Simulation summary

| formula | space group | case | theory | remark | result | lab value |
|---|---|---|---|---|---|---|
| Bi3SbS4Br4 | P1 | (100) biaxial strain, ε = +1.2% | B1WC | - | calculated smallest direct gap 2.505 eV | - |
| Ga3B2As5 | I-4m2 | keeping the Al3B2As5 lattice | GGA-PBEsol | doubtful: the gap is so narrow that the bands may be crossed or inverted | calculated smallest direct gap 0.139 eV | - |
| ordered HgSe0.5Te0.5 | P3m1 | keeping the Cd2SeTe lattice | HISS+SOC | doubtful: the k-mesh, or the interpolation on it, may be too coarse | calculated smallest direct gap 0.334 eV | - |
| Xe | Pm-3n | - | RS-DDH | - | calculated smallest direct gap 9.741 eV | Xe (solid, Fm-3m): band gap 9.33 eV |
| CoAsO4 | C2/m | +2.4% biaxial strain in (100), no Poisson relaxation | LDA+U | - | calculated smallest direct gap 1.893 eV | - |
| Rb2SeF4Br2 | I4/mmm | - | GGA-PBEsol | - | calculated smallest direct gap 2.146 eV | - |
| LiTiRuP | F-43m | - | DFT-LDA | - | calculated smallest direct gap 1.672 eV | - |
| xenotime-type LuPO4 | - | uniaxial strain ε = +3% along [001] | HSE06 hybrid DFT | - | calculated smallest direct gap 7.841 eV | unstrained LuPO4 (I41/amd): optical gap 8.6 eV (host exciton creation energy) |
| GeSiC2 | P-6m2 | at 6 GPa | HSE06+D3(BJ) | - | calculated smallest direct gap 2.231 eV | - |
| ordered Hf0.5Ti0.5S2 | P-3m1 | (0001) biaxial strain, ε = +2.4% | DFT-LDA | - | calculated smallest direct gap 0.215 eV | - |
| LiAt | F-43m | - | HSE06 hybrid DFT | - | calculated smallest direct gap 4.071 eV | - |
| GaTaO4 | Cmmm | +3% axial strain along [010] at fixed cross-section | HSE06 hybrid DFT | - | calculated smallest direct gap 3.714 eV; energy relative to the unstrained cell 7.014 meV/atom; uniaxial stress, positive in tension 6.673 GPa | - |